First-principles data

We ran PBEsol on orthorhombic Ta4CoNi [Cccm] and found that its volume is 15.1 Å³ per atom. When Sr2Cu2Cr2TeS5 [Pm] is calculated with HSEsol, the volume is 20.0 Å³ per atom. We ran MACE-MPA-0 (machine-learned potential) on cubic CrRh3 [Pm-3m] and found that its volume is 13.8 Å³ per atom. When tetragonal Ti2TaMoNi2 [P4mm] is calculated with r2SCAN, the volume is 14.5 Å³ per atom. When tetragonal Li2MgCdP2 [P-4m2] is calculated with PBEsol+D3(BJ), the volume is 17.3 Å³ per atom. When double perovskite Ba2CdWO6 [Fm-3m] (pressure: 12 GPa) is calculated with LDA, the volume is 13.0 Å³ per atom. When anticotunnite lithium oxide (ε_biax = +3% in the (100) plane) is calculated with rigid-ion Morse (force field), the volume is 8.1 Å³ per atom. When unstrained Li2O (Fm-3m) is measured, the volume is 8.22 Å³/atom (diffraction). We ran HSE06 on monoclinic GaAl7P2As6 [Pm] (ε_biax = -1% in the (100) plane) and found that its volume is 21.9 Å³ per atom. When orthorhombic Y4GeBiSe2 [Imma] (ε_biax = -2% in the (001) plane) is calculated with r2SCAN, the volume is 25.6 Å³ per atom. When tetragonal Cu9AuSn2 [P4/mmm] is calculated with PET-OMat-S (machine-learned potential), the volume is 14.1 Å³ per atom. We ran r2SCAN on trigonal ZrMoSiC3 [P3m1] and found that its volume is 13.2 Å³ per atom. We ran PBEsol on cubic MoGa6 [Fm-3m] (remark: doubtful) and found that its volume is 16.7 Å³ per atom. When orthorhombic PuPb [Cmmm] is calculated with r2SCAN, the volume is 28.2 Å³ per atom. We ran r2SCAN on LaZr2Ge [Cmcm] and found that its volume is 25.3 Å³ per atom. When trigonal Li2Ta2SeS3 [P3m1] is calculated with HSE06, the volume is 16.0 Å³ per atom. When CuAgSiSSe2 [P21] is calculated with PBEsol, the volume is 20.8 Å³ per atom. We ran r2SCAN on tetragonal gallium(III) sulfide [I41md] and found that its volume is 24.4 Å³ per atom. In the lab, Ga2S3 (Cc) shows a volume of 21.34 Å³/atom (294 K, diffraction). We ran PBEsol on La5P4Sb [C2/m] (+1% biaxial strain in the (001) plane) and found that its volume is 28.3 Å³ per atom. When orthorhombic Pt5Cu [Amm2] is calculated with PBEsol, the volume is 14.6 Å³ per atom. We ran MACE-MPA-0 (machine-learned potential) on Pt5Ag [P4/mmm] (-0.8% biaxial strain in the (100) plane) and found that its volume is 15.9 Å³ per atom. We ran PET-OMAD-S (machine-learned potential) on tetragonal BeHgSnSe4 [I-4] and found that its volume is 25.2 Å³ per atom. When 87R-SiC [R3m] (+1.2% biaxial strain in the (11-20) plane) is calculated with PET-OMat-S+D3(BJ) (machine-learned potential), the volume is 10.5 Å³ per atom. Measurements on unstrained SiC (R3m) find a volume of 10.35 Å³/atom (diffraction). We ran r2SCAN+rVV10 on trigonal selenium disulfide [P-3m1] and found that its volume is 21.1 Å³ per atom. When Li2RaTiSe4 [I-42m] is calculated with HSE06, the volume is 27.1 Å³ per atom.